First-principles data

Compound	Symmetry	System	experimental value	Functional	Remark	Result
tetragonal Al2PSb	P-4m2	neutral Al antisite on the Sb site (Al_Sb), supercell of 32 atoms	-	mBJ	-	total magnetic moment per cell 2 Bohr magnetons; highest spin moment of any atom 0.151 Bohr magnetons
GeBiSbSe4	R3m	sheet, 1 layer	-	r²SCAN+rVV10	doubtful	IP 5.9 eV
monoclinic VMn2PO7	Cm	-	-	GGA-PBE	-	V/N 12 Å³ per atom
C40 VSi2	-	(0001) facet, 10.5 Å thick layer	-	GGA-PBEsol	-	E_surf 2.4 J m-2
cubic InN	-	(110) facet, 8.8 Å thick layer	bulk InN (zincblende, F-43m): band gap 0.61 eV (direct)	GGA-PBEsol	-	calculated smallest valence-to-conduction band gap at the same k-point 0.511 eV
chalcopyrite SnMgAs2	-	(110) facet, 6.5 Å thick layer	-	LDA	-	IP 5.2 eV
monoclinic SnBaO2	P21/c	(010) facet, 16.4 Å thick layer	-	HSE06@PBE	-	IP 4.0 eV
α-cristobalite SiO2	P41212	(001) facet, 7.0 Å thick layer	SiO2 (phase not stated): mean surface energy 0.287 J/m² (surface free energy in vacuo)	PBE+D3	doubtful: it includes the strain energy of another functional's geometry	E_surf 2.0 J m-2
hexagonal MoN	P63/mmc	W substituting for Mo (W_Mo) (site 1 of 2), 1 of 16 replaced	-	LDA	-	density of states within about 0.4 eV of the Fermi energy 0.393 states/eV per atom
orthorhombic NiPdSi2	Pmn21	(010) facet, 5.4 Å thick layer	-	PET-OMAD-S (machine-learned potential)	-	E_surf 1.8 J m-2
PtAg3	Pm-3m	(111) surface, 9.3 Å film	-	GGA-PBEsol	-	density of states within about 0.2 eV of the Fermi energy 0.280 states/eV per atom
layered NbLiO2	-	F substituting for O (F_O), 1 of 16 replaced	-	r²SCAN	-	unit cell dimension a 2.897 Å; cell length c 10.56 Å; average of the 6 shortest interatomic distances from the doping site 2.213 Å; volume change per atom 0.982 %
tetragonal TaTe4	P4/mcc	-	TaTe4 (P4cc): volume 28.89 Å³/atom (diffraction)	RPBE	-	V/N 32 Å³ per atom
tetragonal ZnPt5P	P4/mmm	neutral Zn antisite on the P site (Zn_P), supercell of 28 atoms	-	GGA-PBE	doubtful	density of states within about 0.4 eV of the Fermi energy 0.587 states/eV per atom
trigonal NbTaCN	P3m1	neutral N vacancy (V_N), supercell of 36 atoms	-	GGA-PBEsol	-	average outward displacement of the defect's nearest neighbors 0.031 Å; displacement d_max of the most displaced host atom 0.033 Å
tetragonal LaOI	P4/nmm	two-dimensional (2D) nanosheet, 1 layer thick	-	vdW-DF-cx	doubtful	harmonic average of the effective mass of holes over crystal directions 0.579 m₀
rhombohedral CdCl2	R-3m	two-dimensional (2D) nanosheet, 2 monolayers	bulk CdCl2 (R-3m): band gap 6.4 eV (single crystal, near-normal-incidence reflectance)	PBEsol+D3(BJ)	-	calculated band-gap energy 3.7 eV
hexagonal Ge3C	P63mc	neutral Ge vacancy (V_Ge) (next to 1 C), supercell of 32 atoms	-	GGA-PBEsol	doubtful	density of states within about 0.4 eV of the Fermi energy 0.208 states/eV per atom
orthorhombic GaTiSb	Fdd2	(100) facet, 5.3 Å thick layer	-	GGA-PBEsol	-	electron work function 4.5 eV
cubic BaSnO3	Pm-3m	-	a = 4.12 Å (perovskite)	GGA-PBEsol	-	unit cell dimension a 4.131 Å
InGa3Al2P2As4	P1	-	-	GGA-PBEsol	-	average distance between Ga and its 4 nearest neighbours 2.432 Å
orthorhombic HgSc3NaSb2As2	Cmm2	-	-	revTPSS	doubtful: it includes the strain energy of another functional's geometry	mixing energy relative to NaSc3HgSb4 and NaSc3HgAs4 in the P-43m structure -1.244 meV/atom
RuCuAl4	I422	neutral Ru-on-Cu antisite, 24-atom cell	-	r²SCAN	-	average outward displacement of the defect's nearest neighbors 0.004 Å; displacement d_max of the most displaced host atom 0.090 Å
CsCl-type FeCo	-	(110) facet, 10.0 Å thick layer	-	GGA-PBE	-	density of states within about 0.2 eV of the Fermi energy 0.659 states/eV per atom; spin polarisation near the Fermi level -46.07 %; highest spin moment of any atom 2.879 Bohr magnetons